Computed values

FeCaOS in Cmc2_1 was studied in r²SCAN, where its net magnetic moment equals 0.00 μB/atom.
Ga2Ti4VTa in I4/mmm (+2% equibiaxial strain in (001)) was studied in PBEsol, where its net magnetic moment equals 0.19 μB/atom.
Within r²SCAN, ThCr2Si2-type LaCo2P2 in I4/mmm (at 2 GPa) is found to have a net magnetic moment of 0.25 μB/atom. When LaCo2P2 (I4/mmm) is measured, the net moment is 0.184 μB/atom (at 2 K, from Arrott plots of the magnetisation, on a single crystal).
Pt5PdCo2 in I4/mmm (uniaxial strain ε = +1.2% along [001]) was studied in HISS, where its net magnetic moment equals 0.91 μB/atom.
Sr2Fe2OSe2F2 in I4/mmm (at 12 GPa) was studied in r2SCAN-L, where its net magnetic moment equals 0.82 μB/atom.
CePdP in P63/mmc was studied in HISS, where its net magnetic moment equals 0.34 μB/atom.
Within MGGAC, BiEr2S2 in I4/mmm is found to have a net magnetic moment of 1.38 μB/atom.
Within HSE06, Pt2FeCo in I-4m2 (remark: not the ground state) is found to have a net magnetic moment of 0.28 μB/atom.